{"formula": "ordered Si0.5Ge0.5", "sg": "P3m1", "xc": "RPBE", "mean atomic volume [Å3/atom]": 22.8}
{"formula": "BiCaNa3Se4", "sg": "P-43m", "xc": "SevenNet-l3i5 (machine-learned potential)", "polycrystalline longitudinal elastic wave velocity v_l [km/s]": 3.190, "shear sound speed (polycrystalline) [km/s]": 1.362, "elastic Debye temperature θ_D [K]": 143.0}
{"formula": "ordered CsBr0.5I0.5", "sg": "P4/mmm", "case": "(001) plane strained biaxially by -1.5%, remaining dimensions unchanged", "xc": "DFT-LDA", "average high-frequency dielectric constant": 3.237}
{"formula": "In3YN4", "sg": "Cmmm", "case": "(100) plane strained biaxially by +0.75%", "xc": "DFT (PBE)", "maximum distance from N to its first-shell neighbors [Å]": 2.428, "out-of-plane strain ε_⊥ for the (100) orientation [%]": -0.489}
{"formula": "ordered Cd0.5Hg0.5Te", "sg": "Pmn2_1", "xc": "Stillinger-Weber (force field)", "remark": "without LO-TO splitting", "highest optical phonon frequency at Γ [cm⁻¹]": 198}
{"formula": "HfSnGe2", "sg": "P-4m2", "xc": "LAK", "remark": "doubtful", "N(E) within ~0.2 eV of E_F [states/eV per atom]": 0.050}
{"formula": "RuNi7", "sg": "Fm-3m", "xc": "DFT (r2SCAN)", "spin polarization near E_F [%]": -65.95, "maximum atom-resolved spin moment [μB]": 1.470}
{"formula": "SnSi5C6", "sg": "P3m1", "case": "(0001) plane strained biaxially by -1.2%", "xc": "DFT (PBE)", "electron effective mass m* [mₑ]": 0.49}
{"formula": "Cd7S5Se2", "sg": "I-4m2", "case": "sheared by +3.38% between the [001] and [110] axes", "xc": "DFT (PBEsol)", "mean nearest-neighbour distance [Å]": 2.543, "minimum first-shell distance around S [Å]": 2.529, "maximum distance from S to its first-shell neighbors [Å]": 2.536}
{"formula": "ordered Ge0.125Si0.875", "sg": "Amm2", "case": "uniaxially strained by -0.5% along [001]", "xc": "DFT (PBEsol)", "unit cell dimension a [Å]": 3.877, "unit-cell edge length b [Å]": 7.746, "unit cell dimension c [Å]": 10.87, "density [g/cm³]": 2.740, "mean nearest-neighbour distance [Å]": 2.358, "minimum first-shell distance around Ge [Å]": 2.386}
{"formula": "HfSSe", "sg": "P3m1", "case": "uniaxially strained by -3% along [0001]", "xc": "HSE06@PBE", "calculated band gap [eV]": 1.28}
{"formula": "Pt4S3Se5", "sg": "P3m1", "case": "P3m1 order with 38% unlike pairs", "xc": "rev-vdW-DF2", "N(E) within ~0.4 eV of E_F [states/eV per atom]": 0.271, "configurational energy relative to the ordered P3m1 structure containing 25% unlike pairs [meV atom⁻¹]": 0.836}
{"formula": "Al2Ga4P5As", "sg": "Cm", "case": "(001) plane strained biaxially by +2%, remaining dimensions unchanged", "xc": "RPBE", "harmonic average of the effective mass of holes over crystal directions [mₑ]": 0.245, "energy relative to the unstrained structure [meV atom⁻¹]": 8.885, "average of the two in-plane principal stresses (tension taken as positive) [GPa]": 3.145}
{"formula": "NbTaS5", "sg": "I4mm", "xc": "DFT (PBE)", "N(E) within ~0.2 eV of E_F [states/eV per atom]": 0.444}
{"formula": "HfTe2", "sg": "P-3m1", "xc": "PBE+D3(BJ)", "N(E) within ~0.2 eV of E_F [states/eV per atom]": 0.295, "average v_F [10⁵ m/s]": 5.126}
{"formula": "PbAs2Se2Te2", "sg": "R-3m", "xc": "r²SCAN+rVV10", "minimum optical phonon frequency ω_min at the Γ point (imaginary modes negative) [cm⁻¹]": 33.16}
{"formula": "LaKO2", "sg": "R-3m", "case": "(10-10) plane strained biaxially by +3.6%", "xc": "DFT (PBEsol)", "calculated min. direct gap [eV]": 3.603}
{"formula": "ZrTi3O8", "sg": "P2/m", "case": "+1.5% biaxial strain in the (100) plane", "xc": "DFT (PBE)", "mean atomic volume [Å3/atom]": 11.4}
{"formula": "MoVNbO8", "sg": "Cm", "case": "uniaxially strained by +1% along [001]", "xc": "PET-OMat-S (machine-learned potential)", "mean atomic volume [Å3/atom]": 14.2}
{"formula": "CoAg2Cu", "sg": "Pmm2", "case": "at 12 GPa", "xc": "DFT (r2SCAN)", "N(E) within ~0.2 eV of E_F [states/eV per atom]": 0.377, "average v_F [10⁵ m/s]": 5.793, "spin polarization near E_F [%]": -33.63, "maximum atom-resolved spin moment [μB]": 1.955}
{"formula": "Mg2GeSiO6", "sg": "Cc", "case": "uniaxially strained by +3.6% along [010]", "xc": "DFT (PBEsol)", "calculated min. direct gap [eV]": 3.646}
{"formula": "anti-CdI2-type Ag2O", "xc": "DFT (PBE)", "mean atomic volume [Å3/atom]": 14.7, "experimental value": "Ag2O (Pn-3m): volume 17.50 Å³/atom (diffraction)"}
{"formula": "NiRuGe", "sg": "P6_3/mmc", "xc": "DFT (PBE)", "N(E) within ~0.2 eV of E_F [states/eV per atom]": 0.890}
{"formula": "Al3P2As", "sg": "P3m1", "xc": "PET-OMat-S (machine-learned potential)", "mean atomic volume [Å3/atom]": 21.7}